Calculated properties

1. Sn2Ge3S2Te3 (space group Cm): DFT-LDA V/N 25.0 Å^3/atom
2. 2H-CSi (space group P6_3mc), biaxial ε∥ = -2%, (11-20) plane: GFN1-xTB (tight binding) V/N 11.0 Å^3/atom; vs experiment: unstrained CSi (P63mc): volume = 10.34 Å³/atom (diffraction)
3. LiZrPt2 (space group Fm-3m), at 6 GPa: DFT (PBEsol) V/N 15.4 Å^3/atom
4. ordered Ta0.5Nb0.5N (space group Pc): PET-OMAD-S (machine-learned potential) V/N 10.7 Å^3/atom
5. Co3Si2SnTi3 (space group P-62m): r2SCAN meta-GGA V/N 14.0 Å^3/atom
6. t-HfO2, uniaxial strain ε = +3% along [001]: PET-OMAD-S (machine-learned potential) V/N 11.1 Å^3/atom; vs experiment: unstrained HfO2 (P21/c): volume = 11.53 Å³/atom (diffraction)
7. rock-salt BaTe (space group Fm-3m): r²SCAN+D3(BJ) V/N 43.5 Å^3/atom; vs experiment: volume = 42.62 Å³/atom (diffraction)
8. Ag4COTe6 (space group P-62m): DFT (PBE) V/N 24.9 Å^3/atom